Calculated properties

β-Si3N4 (P63/m); SCAN; computed smallest direct gap: 5.048 eV; vs experimental value: Si3N4 (cubic spinel, Fd-3m): band gap 4.8 eV (powder, soft X-ray absorption and emission spectroscopy)
Ge<sub>5</sub>Si(010) surface (Imm2, No. 44), 18.2 Å film, hydrogen-capped; HSE03; computed smallest direct gap: 1.314 eV
In2AlP3 (Cc); LDA; computed smallest direct gap: 1.273 eV
ordered Ga<sub>0.2</sub>Al<sub>0.8</sub>As (Imm2, No. 44); PBEsol; computed smallest direct gap: 1.388 eV
aluminum nitride (AlN) (Fm-3m, No. 225); PBE; computed smallest direct gap: 5.666 eV; vs experimental value: AlN (F-43m): smallest direct gap 5.93 eV (film, spectroscopic ellipsometry)
ordered Mg<sub>0.5</sub>Zn<sub>0.5</sub>O(11-20) surface (P3m1, No. 156), 4.9 Å film; HSE06; computed smallest direct gap: 3.813 eV; vs experimental value: Mg0.5Zn0.5O (alloy, P63mc): band gap 4.5 eV (film)
CdZn<sub>2</sub>SSe<sub>2</sub> (P3m1, No. 156); HSE06; computed smallest direct gap: 2.350 eV
C (Fd-3m), (110) surface, 5.0 Å film, hydrogen-capped; HSE06@PBE; computed smallest direct gap: 3.180 eV; vs experimental value: bulk C (diamond, Fd-3m): smallest direct gap 7.5 eV (approximate)
LaTeF (P4/nmm, No. 129); HSE06; computed smallest direct gap: 1.143 eV
NaReO4 (I41/a), (001) surface, 8.7 Å film; HSE06@PBE; computed smallest direct gap: 5.229 eV
2H-silicon carbide(10-10) surface (P6<sub>3</sub>mc, No. 186), 8.0 Å film, hydrogen-capped; r2SCAN; computed smallest direct gap: 3.638 eV; vs experimental value: bulk SiC (3C, F-43m): smallest direct gap 6.0 eV (298 K)
ordered Mg<sub>0.5</sub>Zn<sub>0.5</sub>F<sub>2</sub>, slab model of the (100) surface, about 13 Å thick ({110} on the underlying tetragonal axes); HSE06@PBE; computed smallest direct gap: 6.695 eV
orthorhombic germanium monosulfide (Pnma, No. 62); HSE03; computed smallest direct gap: 1.605 eV; vs experimental value: smallest direct gap 1.7 eV (single crystal, 20 K, photoreflectance)
2H-WSSe (P6<sub>3</sub>mc, No. 186), isolated sheet, 3 layers; LDA; computed smallest direct gap: 0.504 eV; vs experimental value: WSSe (alloy, P63/mmc): optical gap 1.77 eV (1 layer, micro-photoluminescence peak)
Sb<sub>2</sub>Se<sub>2</sub>Te (R3m, No. 160), isolated sheet, 1 layer; PBE0@PBE; computed smallest direct gap: 1.834 eV
ordered Rb<sub>0.5</sub>Li<sub>0.5</sub>F(001) surface (C2/c, No. 15), 3.9 Å film; HSE06@PBE; computed smallest direct gap: 6.981 eV